Relaxed structures from a DFT study of interstitial Pt in MoTe2 (P63/mmc)

They can include metastable forms and reference structures, such as a clean host or a free molecule. Learned potentials proposed many of the starting structures, and made any amorphous part.

A periodic cell (Mo18PtTe36, charge +2), relaxed in r2SCAN+rVV10 with forces of up to 0.15 eV/Å left:
55
Lattice="10.6266 0 0 5.3133 9.2029 0 0 0 14.1809" pbc="T T T"
Pt 3.54 2.039 0.534
Te 8.856 1.031 1.743
Te 7.097 4.103 1.744
Te 10.628 4.103 1.74
Te 5.315 7.159 1.741
Te 8.862 7.16 1.737
Te 12.406 7.164 1.729
Te 1.62 0.942 1.768
Te 5.464 0.949 1.757
Te 3.548 4.252 1.764
Mo 3.532 2.032 3.443
Mo 7.11 2.066 3.536
Mo 10.581 2.063 3.54
Mo 5.341 5.123 3.535
Mo 8.861 5.117 3.517
Mo 12.366 5.134 3.535
Mo 7.076 8.131 3.537
Mo 10.629 8.139 3.531
Mo 14.16 8.174 3.53
Te 1.787 1.03 5.285
Te 5.294 1.031 5.279
Te 8.849 1.016 5.35
Te 3.541 4.062 5.281
Te 7.109 4.104 5.341
Te 10.618 4.104 5.344
Te 8.863 7.147 5.341
Te 5.304 7.154 5.35
Te 12.405 7.161 5.352
Te 7.102 2.059 8.835
Te 10.607 2.052 8.833
Te 5.335 5.121 8.835
Te 12.375 5.125 8.831
Te 7.079 8.161 8.834
Te 10.626 8.156 8.831
Te 3.543 2.046 8.904
Te 8.858 5.116 8.926
Te 14.165 8.176 8.91
Mo 1.69 0.977 10.636
Mo 5.406 0.969 10.637
Mo 3.542 4.2 10.637
Mo 8.858 1.073 10.669
Mo 7.049 4.071 10.681
Mo 10.68 4.064 10.678
Mo 5.359 7.133 10.669
Mo 12.355 7.133 10.667
Mo 8.858 7.221 10.679
Te 3.543 2.044 12.223
Te 8.857 5.11 12.417
Te 14.163 8.172 12.412
Te 7.081 2.027 12.471
Te 10.624 2.023 12.47
Te 5.301 5.115 12.474
Te 12.402 5.117 12.476
Te 7.066 8.185 12.472
Te 10.635 8.178 12.476

A periodic cell (Mo18PtTe36), relaxed in r2SCAN+rVV10:
55
Lattice="10.6266 0 0 5.3133 9.2029 0 0 0 14.1809" pbc="T T T"
Pt 3.518 2.026 0.553
Te 1.58 0.917 1.783
Te 5.49 0.944 1.778
Te 8.852 1.033 1.809
Te 7.102 4.102 1.805
Te 10.622 4.095 1.801
Te 3.559 4.28 1.775
Te 5.317 7.151 1.809
Te 8.857 7.155 1.8
Te 12.399 7.158 1.804
Mo 3.531 2.037 3.469
Mo 7.112 2.073 3.621
Mo 10.585 2.066 3.623
Mo 5.348 5.12 3.619
Mo 8.863 5.119 3.601
Mo 12.37 5.125 3.608
Mo 7.081 8.134 3.621
Mo 10.626 8.146 3.608
Mo 14.163 8.177 3.601
Te 1.809 1.045 5.334
Te 5.272 1.046 5.33
Te 3.542 4.042 5.33
Te 8.85 1.017 5.416
Te 7.105 4.104 5.415
Te 10.626 4.1 5.412
Te 5.306 7.155 5.414
Te 8.863 7.157 5.411
Te 12.401 7.158 5.409
Te 3.542 2.045 8.83
Te 7.095 2.05 8.783
Te 10.613 2.047 8.78
Te 5.324 5.117 8.782
Te 8.858 5.114 8.832
Te 12.387 5.12 8.78
Te 7.078 8.166 8.779
Te 10.629 8.166 8.78
Te 14.167 8.178 8.828
Mo 1.717 0.99 10.573
Mo 5.373 0.988 10.578
Mo 8.857 1.051 10.599
Mo 7.068 4.081 10.598
Mo 10.655 4.077 10.598
Mo 3.542 4.161 10.579
Mo 5.339 7.145 10.598
Mo 12.375 7.145 10.596
Mo 8.858 7.192 10.599
Te 3.539 2.042 12.235
Te 7.084 2.042 12.403
Te 10.627 2.037 12.402
Te 5.312 5.113 12.403
Te 8.858 5.113 12.379
Te 12.397 5.117 12.406
Te 7.078 8.182 12.404
Te 10.631 8.177 12.407
Te 14.166 8.177 12.377

A periodic cell (Mo18PtTe36, charge +1, net moment 1 μB), relaxed in r2SCAN+rVV10:
55
Lattice="10.6266 0 0 5.3133 9.2029 0 0 0 14.1809" pbc="T T T"
Pt 3.527 2.034 0.546
Te 1.602 0.93 1.787
Te 5.475 0.948 1.78
Te 8.855 1.032 1.793
Te 7.1 4.102 1.794
Te 10.624 4.1 1.789
Te 3.554 4.267 1.778
Te 5.315 7.156 1.791
Te 8.859 7.156 1.787
Te 12.403 7.162 1.783
Mo 3.532 2.035 3.458
Mo 7.11 2.067 3.594
Mo 10.585 2.064 3.597
Mo 5.341 5.121 3.592
Mo 8.861 5.117 3.578
Mo 12.37 5.127 3.585
Mo 7.078 8.133 3.594
Mo 10.626 8.145 3.584
Mo 14.163 8.175 3.582
Te 1.803 1.04 5.32
Te 5.278 1.041 5.316
Te 3.542 4.047 5.317
Te 8.851 1.016 5.397
Te 7.105 4.103 5.394
Te 10.624 4.102 5.393
Te 5.305 7.154 5.396
Te 8.863 7.153 5.391
Te 12.404 7.159 5.394
Te 10.612 2.047 8.79
Te 7.096 2.052 8.792
Te 5.327 5.117 8.792
Te 12.384 5.121 8.788
Te 7.078 8.164 8.79
Te 10.628 8.163 8.789
Te 3.543 2.044 8.865
Te 8.858 5.114 8.87
Te 14.168 8.177 8.861
Mo 1.699 0.98 10.593
Mo 5.395 0.975 10.598
Mo 8.858 1.073 10.618
Mo 7.051 4.071 10.622
Mo 10.677 4.065 10.62
Mo 3.542 4.187 10.597
Mo 5.357 7.134 10.618
Mo 12.36 7.136 10.614
Mo 8.858 7.218 10.622
Te 3.539 2.042 12.222
Te 7.082 2.036 12.425
Te 10.626 2.031 12.424
Te 5.307 5.114 12.426
Te 8.857 5.113 12.37
Te 12.397 5.119 12.428
Te 7.071 8.184 12.425
Te 10.634 8.176 12.428
Te 14.164 8.176 12.369

A periodic cell (Mo18PtTe36, charge -2), relaxed in r2SCAN+rVV10:
55
Lattice="10.6266 0 0 5.3133 9.2029 0 0 0 14.1809" pbc="T T T"
Te 1.786 1.034 1.793
Te 5.32 1.048 1.808
Te 8.849 1.033 1.794
Te 3.565 4.09 1.813
Te 7.068 4.086 1.839
Te 10.626 4.09 1.788
Te 5.312 7.155 1.791
Te 8.845 7.165 1.789
Te 12.401 7.167 1.806
Mo 10.624 2.046 3.592
Mo 3.571 2.061 3.643
Mo 8.861 5.116 3.595
Mo 12.403 5.091 3.59
Mo 7.08 8.185 3.595
Mo 10.606 8.202 3.59
Mo 14.178 8.19 3.598
Mo 7.061 2.046 3.654
Mo 5.302 5.093 3.657
Te 1.771 1.03 5.388
Te 5.313 1.017 5.424
Te 8.869 1.026 5.399
Te 3.539 4.095 5.426
Te 7.096 4.099 5.418
Te 10.629 4.095 5.384
Te 5.32 7.17 5.4
Te 8.858 7.161 5.386
Te 12.39 7.159 5.368
Te 12.399 5.108 8.75
Te 3.55 2.045 8.806
Te 7.081 2.042 8.785
Te 10.62 2.034 8.774
Te 5.31 5.108 8.789
Te 8.841 5.102 8.756
Te 7.072 8.177 8.774
Te 10.627 8.184 8.752
Te 14.168 8.174 8.787
Mo 10.637 4.11 10.518
Mo 12.369 7.141 10.533
Mo 8.877 7.156 10.52
Mo 1.762 1.012 10.575
Mo 5.334 1.001 10.583
Mo 8.859 1.018 10.579
Mo 3.536 4.112 10.584
Mo 7.077 4.085 10.579
Mo 5.316 7.157 10.582
Te 8.87 5.117 12.335
Te 3.539 2.036 12.367
Te 7.095 2.038 12.385
Te 10.628 2.047 12.383
Te 5.313 5.113 12.386
Te 12.374 5.112 12.363
Te 7.091 8.17 12.38
Te 10.618 8.155 12.366
Te 14.155 8.169 12.381
Pt 0 0 14.179

A periodic cell (Mo18PtTe36, charge -1, net moment 1 μB), relaxed in r2SCAN+rVV10:
55
Lattice="10.6266 0 0 5.3133 9.2029 0 0 0 14.1809" pbc="T T T"
Te 1.776 1.03 1.806
Te 5.318 1.044 1.804
Te 8.854 1.032 1.804
Te 3.557 4.09 1.806
Te 7.075 4.089 1.825
Te 10.627 4.088 1.788
Te 5.316 7.159 1.802
Te 8.847 7.167 1.788
Te 12.407 7.169 1.797
Mo 7.064 2.046 3.639
Mo 10.622 2.05 3.6
Mo 3.562 2.058 3.63
Mo 5.302 5.093 3.639
Mo 8.859 5.118 3.591
Mo 12.401 5.102 3.587
Mo 7.084 8.181 3.602
Mo 10.616 8.194 3.585
Mo 14.174 8.187 3.602
Te 1.772 1.03 5.391
Te 5.311 1.019 5.412
Te 8.861 1.027 5.4
Te 3.537 4.095 5.415
Te 7.096 4.099 5.41
Te 10.63 4.101 5.385
Te 5.317 7.163 5.399
Te 8.865 7.161 5.385
Te 12.392 7.159 5.372
Te 3.548 2.043 8.802
Te 7.074 2.042 8.788
Te 10.622 2.04 8.775
Te 5.309 5.103 8.789
Te 8.844 5.104 8.765
Te 12.403 5.108 8.76
Te 7.078 8.176 8.775
Te 10.628 8.183 8.762
Te 14.167 8.174 8.782
Mo 10.637 4.109 10.535
Mo 12.378 7.145 10.544
Mo 8.876 7.157 10.537
Mo 1.766 1.016 10.572
Mo 5.324 1.008 10.589
Mo 8.855 1.022 10.572
Mo 3.538 4.101 10.587
Mo 7.08 4.085 10.583
Mo 5.317 7.154 10.574
Te 3.532 2.034 12.377
Te 7.093 2.036 12.386
Te 10.623 2.044 12.372
Te 5.312 5.115 12.386
Te 8.864 5.113 12.35
Te 12.382 5.113 12.368
Te 7.085 8.171 12.372
Te 10.622 8.159 12.37
Te 14.163 8.173 12.368
Pt 0 0 14.179

A periodic cell (Mo38PtTe76, charge +2), relaxed in r2SCAN+rVV10:
115
Lattice="-12.3977 -9.2029 0 -14.1688 6.1353 0 -7.0844 0 -14.1809" pbc="T T T"
Pt -30.105 -1.029 -13.611
Te -17.872 -8.27 -12.386
Te -26.53 -5.161 -12.398
Te -23.028 -5.113 -12.391
Te -19.506 -5.1 -12.405
Te -15.944 -4.933 -12.385
Te -28.175 -2.141 -12.384
Te -24.74 -2.058 -12.398
Te -21.246 -2.041 -12.389
Te -17.733 -1.995 -12.399
Te -14.146 -1.996 -12.401
Te -10.629 -2.046 -12.395
Te -26.548 1.027 -12.408
Te -23.021 1.005 -12.393
Te -19.49 1.02 -12.393
Te -15.935 1.02 -12.394
Te -12.397 1.024 -12.396
Te -8.914 1.019 -12.401
Te -21.29 4.041 -12.403
Te -17.708 4.065 -12.409
Mo -15.939 -7.16 -10.71
Mo -19.537 -7.14 -10.614
Mo -28.328 -4.148 -10.613
Mo -24.796 -4.093 -10.591
Mo -21.255 -4.088 -10.597
Mo -17.754 -4.056 -10.612
Mo -14.127 -4.056 -10.618
Mo -26.514 -1.008 -10.611
Mo -23.013 -1.029 -10.585
Mo -19.487 -1.012 -10.586
Mo -15.939 -1.023 -10.599
Mo -12.39 -1.01 -10.593
Mo -8.859 -1.023 -10.604
Mo -24.793 2.039 -10.607
Mo -21.263 2.031 -10.592
Mo -17.714 2.041 -10.605
Mo -14.163 2.029 -10.588
Mo -10.643 2.046 -10.588
Mo -19.495 5.056 -10.62
Te -17.7 -8.177 -8.876
Te -15.939 -5.127 -8.874
Te -28.352 -2.041 -8.873
Te -23.027 -5.109 -8.795
Te -19.491 -5.111 -8.797
Te -12.391 -5.107 -8.801
Te -24.788 -2.048 -8.787
Te -21.251 -2.047 -8.787
Te -17.712 -2.038 -8.792
Te -14.163 -2.037 -8.794
Te -10.622 -2.049 -8.802
Te -23.031 1.02 -8.792
Te -19.483 1.027 -8.793
Te -15.948 1.017 -8.797
Te -12.399 1.019 -8.782
Te -8.868 1.02 -8.793
Te -21.262 4.083 -8.798
Te -17.716 4.079 -8.801
Te -14.168 4.077 -8.79
Te -19.478 -7.17 -5.314
Te -15.946 -7.162 -5.312
Te -12.43 -7.156 -5.34
Te -24.809 -4.125 -5.337
Te -21.246 -4.124 -5.341
Te -17.704 -4.098 -5.312
Te -14.169 -4.093 -5.308
Te -10.648 -4.07 -5.339
Te -23.028 -1.026 -5.308
Te -19.455 -1.02 -5.34
Te -15.931 -1.028 -5.311
Te -12.399 -1.018 -5.31
Te -8.854 -1.022 -5.306
Te -5.308 -1.02 -5.311
Te -17.711 2.041 -5.299
Te -14.177 2.034 -5.308
Te -10.63 2.039 -5.303
Te -21.234 2.064 -5.338
Te -15.948 5.108 -5.304
Mo -24.865 -2.086 -3.55
Mo -21.191 -2.088 -3.553
Mo -14.177 -8.175 -3.512
Mo -23.027 -5.105 -3.516
Mo -19.484 -5.126 -3.52
Mo -15.94 -5.121 -3.513
Mo -12.39 -5.121 -3.517
Mo -8.858 -5.041 -3.55
Mo -17.706 -2.045 -3.519
Mo -14.165 -2.047 -3.511
Mo -10.636 -2.045 -3.513
Mo -7.076 -2.046 -3.512
Mo -19.494 1.013 -3.513
Mo -15.941 1.011 -3.505
Mo -12.406 1.02 -3.507
Mo -8.852 1.022 -3.51
Mo -5.312 1.021 -3.51
Mo -17.717 4.09 -3.504
Mo -14.171 4.078 -3.51
Te -23.025 -1.027 -1.93
Te -15.947 -7.158 -1.711
Te -12.408 -7.167 -1.724
Te -24.809 -4.096 -1.724
Te -21.24 -4.098 -1.726
Te -17.711 -4.095 -1.723
Te -14.166 -4.097 -1.721
Te -10.627 -4.082 -1.723
Te -7.09 -4.083 -1.723
Te -19.475 -1.039 -1.727
Te -15.938 -1.032 -1.713
Te -12.402 -1.023 -1.711
Te -8.857 -1.023 -1.721
Te -5.315 -1.019 -1.711
Te -17.72 2.036 -1.72
Te -14.176 2.038 -1.71
Te -10.629 2.049 -1.721
Te -7.083 2.041 -1.714
Te -15.944 5.111 -1.718

A periodic cell (Mo38PtTe76, charge +1, net moment 1 μB), relaxed in r2SCAN+rVV10:
115
Lattice="-12.3977 -9.2029 0 -14.1688 6.1353 0 -7.0844 0 -14.1809" pbc="T T T"
Pt -30.109 -1.026 -13.621
Te -17.883 -8.276 -12.399
Te -26.538 -5.153 -12.393
Te -23.026 -5.112 -12.386
Te -19.501 -5.101 -12.403
Te -15.941 -4.918 -12.398
Te -28.165 -2.144 -12.398
Te -24.745 -2.051 -12.393
Te -21.245 -2.039 -12.384
Te -17.731 -2.001 -12.392
Te -14.146 -2.001 -12.394
Te -10.627 -2.044 -12.387
Te -26.547 1.031 -12.403
Te -23.021 1.011 -12.385
Te -19.49 1.024 -12.385
Te -15.937 1.022 -12.387
Te -12.398 1.025 -12.391
Te -8.906 1.023 -12.394
Te -21.285 4.05 -12.395
Te -17.711 4.069 -12.405
Mo -15.938 -7.158 -10.721
Mo -19.534 -7.136 -10.6
Mo -28.331 -4.145 -10.601
Mo -24.796 -4.09 -10.589
Mo -21.251 -4.086 -10.591
Mo -17.753 -4.057 -10.599
Mo -14.124 -4.057 -10.602
Mo -26.514 -1.003 -10.599
Mo -23.011 -1.027 -10.58
Mo -19.483 -1.011 -10.58
Mo -15.938 -1.022 -10.592
Mo -12.391 -1.008 -10.584
Mo -8.857 -1.02 -10.595
Mo -24.792 2.042 -10.595
Mo -21.262 2.035 -10.583
Mo -17.713 2.045 -10.595
Mo -14.162 2.033 -10.583
Mo -10.642 2.047 -10.583
Mo -19.491 5.059 -10.603
Te -17.689 -8.168 -8.875
Te -15.938 -5.138 -8.874
Te -28.36 -2.034 -8.875
Te -23.025 -5.106 -8.794
Te -19.488 -5.109 -8.789
Te -12.389 -5.108 -8.791
Te -24.787 -2.048 -8.783
Te -21.248 -2.046 -8.783
Te -17.71 -2.037 -8.785
Te -14.163 -2.036 -8.787
Te -10.622 -2.046 -8.796
Te -23.028 1.021 -8.785
Te -19.482 1.029 -8.788
Te -15.945 1.02 -8.793
Te -12.399 1.023 -8.778
Te -8.867 1.024 -8.787
Te -21.263 4.087 -8.789
Te -17.714 4.084 -8.791
Te -14.167 4.08 -8.788
Te -12.43 -7.154 -5.37
Te -24.807 -4.119 -5.367
Te -21.244 -4.118 -5.37
Te -10.645 -4.069 -5.366
Te -19.456 -1.018 -5.369
Te -21.235 2.066 -5.368
Te -19.478 -7.167 -5.341
Te -15.948 -7.157 -5.341
Te -17.705 -4.095 -5.339
Te -14.171 -4.089 -5.337
Te -23.026 -1.023 -5.337
Te -15.93 -1.025 -5.338
Te -12.4 -1.017 -5.337
Te -8.854 -1.018 -5.333
Te -5.309 -1.016 -5.339
Te -17.709 2.044 -5.332
Te -14.174 2.038 -5.337
Te -10.628 2.041 -5.334
Te -15.947 5.111 -5.337
Mo -23.026 -5.103 -3.551
Mo -12.39 -5.118 -3.551
Mo -8.856 -5.045 -3.582
Mo -24.859 -2.08 -3.584
Mo -21.195 -2.081 -3.584
Mo -14.178 -8.173 -3.544
Mo -19.485 -5.122 -3.549
Mo -15.939 -5.117 -3.541
Mo -17.706 -2.042 -3.548
Mo -14.165 -2.044 -3.538
Mo -10.634 -2.043 -3.543
Mo -7.076 -2.044 -3.544
Mo -19.493 1.016 -3.549
Mo -15.94 1.016 -3.537
Mo -12.403 1.024 -3.537
Mo -8.853 1.025 -3.539
Mo -5.313 1.023 -3.537
Mo -17.716 4.092 -3.538
Mo -14.17 4.082 -3.544
Te -23.025 -1.025 -1.939
Te -12.404 -7.164 -1.756
Te -24.805 -4.091 -1.756
Te -21.244 -4.092 -1.757
Te -17.711 -4.092 -1.75
Te -10.623 -4.085 -1.754
Te -7.088 -4.085 -1.753
Te -19.477 -1.033 -1.757
Te -15.944 -7.156 -1.739
Te -14.162 -4.095 -1.748
Te -15.938 -1.028 -1.74
Te -12.398 -1.019 -1.74
Te -8.855 -1.022 -1.748
Te -5.314 -1.02 -1.74
Te -17.719 2.04 -1.749
Te -14.174 2.044 -1.74
Te -7.083 2.045 -1.741
Te -10.628 2.053 -1.748
Te -15.942 5.114 -1.748

A periodic cell (Mo38PtTe76), relaxed in r2SCAN+rVV10:
115
Lattice="-12.3977 -9.2029 0 -14.1688 6.1353 0 -7.0844 0 -14.1809" pbc="T T T"
Pt -30.108 -1.025 -13.62
Te -17.9 -8.287 -12.425
Te -26.552 -5.147 -12.384
Te -23.028 -5.111 -12.377
Te -19.499 -5.104 -12.401
Te -15.941 -4.896 -12.423
Te -28.146 -2.153 -12.423
Te -24.755 -2.044 -12.383
Te -21.248 -2.039 -12.376
Te -17.731 -2.013 -12.383
Te -14.147 -2.011 -12.385
Te -10.625 -2.042 -12.377
Te -26.549 1.031 -12.399
Te -23.024 1.015 -12.376
Te -19.49 1.025 -12.377
Te -15.94 1.02 -12.378
Te -12.399 1.025 -12.383
Te -8.897 1.027 -12.384
Te -21.275 4.058 -12.384
Te -17.713 4.072 -12.402
Mo -15.939 -7.157 -10.734
Mo -19.531 -7.132 -10.586
Mo -28.339 -4.144 -10.587
Mo -24.8 -4.088 -10.584
Mo -21.251 -4.087 -10.585
Mo -17.757 -4.063 -10.586
Mo -14.121 -4.061 -10.587
Mo -26.517 -0.996 -10.584
Mo -23.012 -1.026 -10.572
Mo -19.482 -1.011 -10.573
Mo -15.938 -1.026 -10.585
Mo -12.392 -1.008 -10.577
Mo -8.853 -1.017 -10.586
Mo -24.794 2.044 -10.584
Mo -21.263 2.038 -10.574
Mo -17.713 2.046 -10.587
Mo -14.162 2.034 -10.576
Mo -10.642 2.045 -10.575
Mo -19.484 5.06 -10.587
Te -17.677 -8.16 -8.877
Te -15.938 -5.152 -8.877
Te -28.373 -2.025 -8.876
Te -23.026 -5.107 -8.79
Te -19.488 -5.111 -8.78
Te -12.391 -5.107 -8.78
Te -24.79 -2.047 -8.776
Te -21.248 -2.047 -8.778
Te -17.709 -2.04 -8.779
Te -14.164 -2.038 -8.781
Te -10.622 -2.043 -8.79
Te -23.029 1.021 -8.777
Te -19.481 1.029 -8.781
Te -15.945 1.02 -8.789
Te -12.401 1.023 -8.771
Te -8.865 1.025 -8.779
Te -21.259 4.09 -8.78
Te -17.713 4.084 -8.78
Te -14.17 4.083 -8.782
Te -12.432 -7.156 -5.382
Te -24.808 -4.118 -5.38
Te -21.247 -4.117 -5.381
Te -10.648 -4.07 -5.377
Te -23.028 -1.023 -5.357
Te -19.459 -1.019 -5.379
Te -21.238 2.065 -5.378
Te -19.48 -7.167 -5.348
Te -15.95 -7.157 -5.347
Te -17.707 -4.095 -5.347
Te -14.177 -4.088 -5.345
Te -15.934 -1.024 -5.345
Te -12.402 -1.019 -5.344
Te -8.858 -1.019 -5.343
Te -5.312 -1.016 -5.348
Te -17.708 2.044 -5.344
Te -14.175 2.037 -5.345
Te -10.63 2.039 -5.345
Te -15.948 5.112 -5.347
Mo -14.179 -8.175 -3.554
Mo -23.028 -5.105 -3.565
Mo -19.488 -5.121 -3.558
Mo -12.395 -5.119 -3.565
Mo -8.859 -5.055 -3.597
Mo -24.852 -2.076 -3.6
Mo -21.206 -2.077 -3.599
Mo -17.71 -2.042 -3.556
Mo -10.636 -2.046 -3.553
Mo -7.08 -2.045 -3.555
Mo -19.493 1.017 -3.565
Mo -14.171 4.084 -3.556
Mo -15.943 -5.117 -3.547
Mo -14.168 -2.045 -3.545
Mo -15.942 1.017 -3.545
Mo -12.403 1.024 -3.546
Mo -8.856 1.023 -3.548
Mo -5.315 1.022 -3.545
Mo -17.716 4.09 -3.55
Te -23.028 -1.025 -1.932
Te -12.399 -7.164 -1.767
Te -24.802 -4.087 -1.769
Te -21.252 -4.088 -1.769
Te -17.716 -4.09 -1.757
Te -14.162 -4.097 -1.754
Te -10.624 -4.093 -1.767
Te -7.09 -4.091 -1.766
Te -19.486 -1.029 -1.769
Te -8.857 -1.025 -1.755
Te -17.722 2.04 -1.757
Te -10.628 2.055 -1.755
Te -15.943 5.112 -1.757
Te -15.943 -7.158 -1.746
Te -15.942 -1.028 -1.748
Te -12.397 -1.021 -1.747
Te -5.315 -1.025 -1.75
Te -14.174 2.046 -1.748
Te -7.086 2.045 -1.75

A periodic cell (Mo18PtTe36, charge +2), relaxed in r2SCAN+rVV10 with forces of up to 0.12 eV/Å left:
55
Lattice="10.6266 0 0 5.3133 9.2029 0 0 0 14.1809" pbc="T T T"
Te 1.757 1.011 1.733
Te 8.835 1.002 1.745
Te 5.305 1.005 1.751
Te 3.52 4.102 1.752
Te 7.074 4.09 1.752
Te 10.624 4.15 1.798
Te 8.898 7.143 1.78
Te 5.29 7.154 1.753
Te 12.393 7.171 1.808
Mo 3.52 2.035 3.524
Mo 7.073 2.035 3.536
Mo 10.605 2.013 3.518
Mo 5.296 5.106 3.545
Mo 7.055 8.17 3.525
Mo 8.818 5.097 3.573
Mo 12.395 5.105 3.579
Mo 10.613 8.182 3.581
Mo 14.171 8.18 3.565
Te 1.751 1.01 5.321
Te 5.299 1.04 5.344
Te 8.851 1.026 5.343
Te 3.546 4.069 5.349
Te 10.609 4.058 5.345
Te 5.317 7.153 5.349
Te 7.055 4.071 5.354
Te 8.824 7.156 5.35
Te 12.399 7.158 5.372
Te 3.537 2.02 8.828
Te 7.06 2.006 8.8
Te 10.611 1.994 8.796
Te 5.284 5.082 8.791
Te 8.822 5.081 8.775
Te 12.398 5.078 8.791
Te 7.047 8.17 8.793
Te 10.615 8.178 8.795
Te 14.166 8.163 8.797
Mo 1.757 0.997 10.62
Mo 5.314 1.011 10.626
Mo 8.838 1.003 10.607
Mo 3.546 4.072 10.616
Mo 7.051 4.054 10.58
Mo 10.608 4.054 10.561
Mo 5.304 7.124 10.6
Mo 8.83 7.14 10.563
Mo 12.396 7.138 10.571
Te 8.83 5.075 12.332
Te 3.529 2.021 12.401
Te 7.076 2.028 12.4
Te 10.603 2.033 12.394
Te 5.311 5.078 12.393
Te 12.32 5.094 12.356
Te 7.073 8.137 12.393
Te 10.597 8.083 12.356
Te 14.149 8.144 12.388
Pt 10.623 6.11 14.166

A periodic cell (Mo18PtTe36, charge +2), relaxed in HSE06:
55
Lattice="10.6266 0 0 5.3133 9.2029 0 0 0 14.1809" pbc="T T T"
Pt 3.538 2.042 0.533
Te 1.634 0.947 1.789
Te 5.449 0.953 1.784
Te 8.855 1.027 1.765
Te 7.094 4.098 1.766
Te 10.628 4.099 1.764
Te 3.547 4.242 1.788
Te 5.314 7.158 1.763
Te 8.861 7.159 1.762
Te 12.405 7.163 1.754
Mo 3.533 2.035 3.442
Mo 7.109 2.059 3.536
Mo 10.587 2.057 3.538
Mo 5.337 5.125 3.535
Mo 8.858 5.115 3.518
Mo 12.371 5.133 3.534
Mo 7.074 8.14 3.537
Mo 10.633 8.146 3.533
Mo 14.163 8.175 3.534
Te 1.787 1.032 5.267
Te 5.291 1.032 5.263
Te 8.85 1.018 5.327
Te 3.54 4.064 5.263
Te 7.103 4.102 5.317
Te 10.617 4.101 5.318
Te 8.861 7.148 5.316
Te 5.306 7.154 5.327
Te 12.403 7.16 5.328
Te 3.543 2.044 8.92
Te 10.611 2.049 8.857
Te 7.101 2.056 8.859
Te 5.333 5.12 8.858
Te 8.858 5.114 8.947
Te 12.38 5.122 8.855
Te 7.08 8.162 8.857
Te 10.628 8.159 8.856
Te 14.167 8.176 8.934
Mo 1.694 0.979 10.637
Mo 5.4 0.974 10.638
Mo 3.543 4.192 10.636
Mo 8.858 1.077 10.667
Mo 7.044 4.068 10.677
Mo 10.68 4.062 10.674
Mo 5.361 7.132 10.666
Mo 12.353 7.131 10.664
Mo 8.857 7.222 10.675
Te 3.542 2.045 12.212
Te 7.082 2.03 12.449
Te 10.625 2.027 12.448
Te 8.857 5.113 12.393
Te 7.067 8.186 12.448
Te 14.164 8.175 12.388
Te 5.301 5.117 12.45
Te 12.403 5.119 12.451
Te 10.636 8.18 12.45

A periodic cell (Mo18PtTe36, charge +1, net moment 1 μB), relaxed in HSE06:
55
Lattice="10.6266 0 0 5.3133 9.2029 0 0 0 14.1809" pbc="T T T"
Pt 3.529 2.035 0.545
Te 1.614 0.936 1.81
Te 5.463 0.951 1.804
Te 8.854 1.028 1.811
Te 7.098 4.1 1.813
Te 10.623 4.098 1.81
Te 3.552 4.256 1.803
Te 5.314 7.156 1.81
Te 8.858 7.155 1.808
Te 12.404 7.162 1.804
Mo 3.532 2.036 3.455
Mo 7.109 2.062 3.592
Mo 10.587 2.059 3.593
Mo 5.339 5.123 3.59
Mo 8.859 5.116 3.577
Mo 12.372 5.128 3.584
Mo 7.076 8.139 3.592
Mo 10.629 8.148 3.583
Mo 14.165 8.177 3.582
Te 1.802 1.04 5.3
Te 5.277 1.041 5.295
Te 3.54 4.048 5.295
Te 8.851 1.017 5.372
Te 7.102 4.101 5.367
Te 10.624 4.101 5.366
Te 5.306 7.154 5.371
Te 8.862 7.154 5.365
Te 12.403 7.159 5.369
Te 10.614 2.046 8.816
Te 7.096 2.051 8.817
Te 5.326 5.117 8.817
Te 12.386 5.12 8.814
Te 7.079 8.166 8.815
Te 10.629 8.165 8.814
Te 3.543 2.044 8.884
Te 8.858 5.114 8.893
Te 14.168 8.177 8.884
Mo 1.702 0.983 10.596
Mo 5.39 0.979 10.599
Mo 8.858 1.072 10.617
Mo 7.049 4.07 10.621
Mo 10.675 4.066 10.62
Mo 3.543 4.18 10.599
Mo 5.357 7.134 10.617
Mo 12.357 7.134 10.613
Mo 8.858 7.216 10.62
Te 3.539 2.043 12.214
Te 14.166 8.177 12.349
Te 7.084 2.038 12.404
Te 10.626 2.033 12.403
Te 5.308 5.116 12.405
Te 8.858 5.114 12.352
Te 12.399 5.12 12.407
Te 7.073 8.184 12.404
Te 10.635 8.178 12.407

A periodic cell (Mo18PtTe36), relaxed in HSE06:
55
Lattice="10.6266 0 0 5.3133 9.2029 0 0 0 14.1809" pbc="T T T"
Pt 3.519 2.025 0.554
Te 1.586 0.92 1.803
Te 5.484 0.946 1.798
Te 8.852 1.032 1.836
Te 7.102 4.102 1.833
Te 10.621 4.096 1.831
Te 3.558 4.273 1.795
Te 5.316 7.151 1.835
Te 8.857 7.154 1.83
Te 12.399 7.158 1.831
Mo 3.531 2.036 3.455
Mo 7.11 2.07 3.62
Mo 10.587 2.064 3.621
Mo 5.345 5.119 3.618
Mo 8.861 5.118 3.604
Mo 12.372 5.124 3.607
Mo 7.079 8.137 3.619
Mo 10.626 8.149 3.607
Mo 14.163 8.176 3.604
Te 1.813 1.047 5.307
Te 5.268 1.049 5.302
Te 3.542 4.037 5.303
Te 8.851 1.018 5.393
Te 7.104 4.104 5.392
Te 10.626 4.101 5.387
Te 5.306 7.154 5.391
Te 8.863 7.158 5.386
Te 12.4 7.158 5.387
Te 7.095 2.05 8.806
Te 10.613 2.046 8.805
Te 5.323 5.118 8.806
Te 12.388 5.12 8.804
Te 7.079 8.166 8.804
Te 10.629 8.167 8.804
Te 3.543 2.045 8.854
Te 8.858 5.114 8.858
Te 14.167 8.178 8.854
Mo 1.721 0.993 10.576
Mo 5.371 0.99 10.581
Mo 8.858 1.055 10.598
Mo 7.065 4.08 10.598
Mo 10.66 4.076 10.599
Mo 3.543 4.158 10.581
Mo 5.343 7.144 10.598
Mo 12.372 7.144 10.595
Mo 8.859 7.196 10.599
Te 3.538 2.042 12.232
Te 8.858 5.113 12.348
Te 14.166 8.177 12.345
Te 7.083 2.04 12.378
Te 10.629 2.035 12.377
Te 5.311 5.113 12.378
Te 12.399 5.117 12.381
Te 7.077 8.184 12.378
Te 10.632 8.178 12.381
